Simulation summary

According to PBE0, Bi12GeO20 (I23) has a formation enthalpy of -1.2 eV/atom.
At the r²SCAN+rVV10 level, manganese metasilicate (P2_1/c) shows a V/N of 11 Å^3/atom. In experiments on it, the volume is 11.39 Å³/atom (diffraction).
According to r²SCAN0, α-iron orthosilicate has a C33 of 288 GPa, a C44 of 50.6 GPa and a C66 of 29.3 GPa.
According to LAK, AlB2-type CrB2 (P6/mmm) has a bulk modulus B0 of 242 GPa. In experiments on it, the bulk modulus is 230 GPa (powder, high-pressure X-ray diffraction).
At the rVV10 level, delta-titanium hydride (Fm-3m) shows a V/N of 7 Å^3/atom. Measurements on it find a volume of 7.25 Å³/atom (diffraction).
According to r²SCAN+rVV10, Cd4P2I3 (Pbca) has an a-axis length of 12.620 angstrom, a unit-cell parameter b of 12.927 angstrom and a lattice parameter c of 12.706 angstrom. Experiment gives it a = 12.654, b = 12.89, c = 12.725 Å (diffraction, on the paper's own axes).
According to r²SCAN+rVV10, CsCl-type LaAg (Pm-3m) has a formation enthalpy of -0.2 eV/atom.
At the r2SCAN level, lithium triniobate (P2_1/c) shows an a-axis length of 7.492 angstrom, a unit-cell parameter b of 5.025 angstrom, a lattice parameter c of 15.329 angstrom and a unit-cell angle β of 107.31 deg. Experimentally, LiNb3O8 (P21/c) has a = 7.459, b = 5.034, c = 15.27 Å (crystal structure determination, on the paper's own axes).
According to r²SCANh, rocksalt europium selenide (Fm-3m) (remark: without LO-TO splitting) has a highest Γ-point phonon frequency of 125 cm⁻¹. Experimentally, EuSe (Fm-3m) has a zone-centre TO phonon of 127.8 cm⁻¹ (cubic, 300 K, IR measurement).
At the BLYP level, CsCl-type cesium bromide shows a V/N of 46 Å^3/atom.
At the optB88-vdW level, lanthanum orthoferrite (LaFeO3) shows a formation enthalpy of -2.7 eV/atom. In experiments on LaFeO3 (Pnma), the formation enthalpy is -1351 kJ/mol (compiled experimental thermochemistry).
According to r²SCAN-L, B2 CoAl (Pm-3m) has an a-axis length of 2.829 angstrom. When CoAl (Pm-3m) is measured, a = 2.86 Å.